When LaAlO3 (I4/mcm) is calculated with PBE, the density is 6.402 g/cm³, the mean distance to the nearest neighbour is 2.040 Å, the lattice constant a is 5.382 Å, the lattice constant c is 7.661 Å and the mean distance from the La site to its 8 nearest neighbours is 2.612 Å. Experiment gives LaAlO3 (perovskite, R-3c) a density of 6.532 g/cm³ (from unit-cell volume).

We ran r2SCAN+rVV10 on 2H-S$_2$W (P6$_3$/mmc, hexagonal) and found that its density is 7.567 g/cm³, its mean distance to the nearest neighbour is 2.409 Å, its lattice constant a is 3.173 Å, its lattice constant c is 12.48 Å and its mean distance from the S site to its 3 nearest neighbours is 2.409 Å. As measured, it has a density of 7.7325 g/cm³ (molybdenite, 299 K, X-ray diffraction) and a = 3.159 Å (synchrotron powder XRD).

We ran PBEsol on AlAu$_5$ (R32, rhombohedral) and found that its density is 16.82 g/cm³, its mean distance to the nearest neighbour is 2.852 Å, its lattice constant a is 4.953 Å, its lattice constant c is 14.10 Å and its mean distance from the Al site to its 12 nearest neighbours is 2.863 Å.

We ran PBEsol on MgO$_4$SnZn$_2$ (Cm, monoclinic) and found that its density is 5.362 g/cm³, its mean distance to the nearest neighbour is 1.998 Å, its lattice constant a is 12.26 Å, its lattice constant b is 3.357 Å, its lattice constant c is 5.462 Å and its β of the conventional cell is 111.4 °.

We ran PBE on rock-salt GaN (Fm$\bar{3}$m, cubic) (-3% isotropic strain within the (001) plane) and found that its density is 7.334 g/cm³, its mean distance to the nearest neighbour is 2.073 Å, its shortest distance from Ga to its first shell of neighbours is 2.073 Å, its longest distance from Ga to its first shell of neighbours is 2.207 Å and its strain normal to the (001) plane is 3.285 %. Experiment gives unstrained GaN (wurtzite, P63mc) a density of 6.15 g/cm³ (300 K).

We ran PBEsol on YGaO3 (R-3) (R-3 order with 71% unlike pairs) and found that its density is 5.791 g/cm³ and its mean distance to the nearest neighbour is 2.016 Å.

We ran PBEsol on MnO$_6$SnSr$_2$ (P4/mmm, tetragonal) (remark: not the ground state) and found that its density is 6.054 g/cm³, its mean distance to the nearest neighbour is 2.078 Å, its lattice constant a is 3.942 Å, its lattice constant c is 7.851 Å and its mean distance from the Mn site to its 6 nearest neighbours is 1.930 Å.

We ran r²SCAN on HfWGeSiO8 (P-1) and found that its density is 8.043 g/cm³, its mean distance to the nearest neighbour is 1.846 Å, its lattice constant a is 4.608 Å, its lattice constant b is 5.418 Å, its lattice constant c is 5.422 Å and its mean distance from the W site to its 6 nearest neighbours is 2.010 Å.